TaNiGa (Cmcm, #63) by DFT-r2SCAN => volume 14.2 Å³ per atom
Zn4ScAlO7 (P63/mmc, #194) by DFT-PBEsol => volume 11.3 Å³ per atom
C20H17N3O3 (P1, #1), at a pressure of 1 GPa by MACE-MPA-0+D3(BJ) (machine-learned potential) => volume 9.5 Å³ per atom; vs measured: C20H17N3O3 (P1) at ambient pressure: volume = 10.45 Å³/atom (293 K, diffraction)
InTlH6 (Fm-3m, #225) by DFT-PBEsol => volume 14.4 Å³ per atom
In4AlP4As (R3m, #160), +2% equibiaxial strain in (11-20) by PET-OMAD-S+D3(BJ) (machine-learned potential) => volume 24.8 Å³ per atom
PuTl3 (Pm-3m, #221) by DFT-r2SCAN => volume 27.1 Å³ per atom
Hf4InSn (Cmmm, #65) by DFT-PBEsol => volume 21.2 Å³ per atom
IrCoNi2Al4 (I4mm, #107) by DFT-PBEsol => volume 12.1 Å³ per atom